{"compound": "B4C", "space_group": "Cm", "method": "r2SCAN+rVV10", "volume [Å³ per atom]": 7.2}
{"compound": "BiCu3Se4", "space_group": "I-42m", "method": "r2SCAN", "volume [Å³ per atom]": 23.3}
{"compound": "As2BTi6", "space_group": "P-62m", "method": "r2SCAN", "volume [Å³ per atom]": 14.8}
{"compound": "monoclinic Ge2In2O7", "measured": "volume = 12.54 Å³/atom (diffraction)", "method": "r2SCAN", "volume [Å³ per atom]": 13.0}
{"compound": "ordered Mg0.5Zn0.5TiO3", "space_group": "R3", "method": "r2SCAN", "volume [Å³ per atom]": 10.3}
{"compound": "CoO8SbSr4", "space_group": "Cmmm", "method": "r2SCAN", "volume [Å³ per atom]": 14.1}
{"compound": "Li2VF6", "space_group": "P42/mnm", "method": "HSE06", "volume [Å³ per atom]": 10.6}
{"compound": "Sc2Te3", "space_group": "Immm", "measured": "Sc2Te3 (Fddd): volume = 29.41 Å³/atom (298 K, diffraction)", "method": "r2SCAN+rVV10", "volume [Å³ per atom]": 30.0}
{"compound": "C14 Fe2W", "method": "r2SCAN", "volume [Å³ per atom]": 12.9}
{"compound": "GeSSe", "space_group": "P21/c", "method": "HSE06+D3", "volume [Å³ per atom]": 24.5}
{"compound": "Li3BO3", "space_group": "P21/c", "measured": "volume = 8.74 Å³/atom (diffraction)", "method": "r2SCAN+rVV10", "volume [Å³ per atom]": 8.5}
{"compound": "Li6CrH8", "space_group": "Fm-3m", "method": "r2SCAN", "volume [Å³ per atom]": 8.8}
{"compound": "CaLi2Se4Si", "space_group": "I-42m", "method": "r2SCAN", "volume [Å³ per atom]": 22.6}
{"compound": "NSe3Th4", "space_group": "Cmmm", "method": "r2SCAN", "volume [Å³ per atom]": 24.2}
{"compound": "Cu2NiO3", "space_group": "Pmmn", "method": "r2SCAN+U", "volume [Å³ per atom]": 9.8}
{"compound": "BiCo3O8", "space_group": "P41", "method": "r2SCAN+U", "volume [Å³ per atom]": 11.7}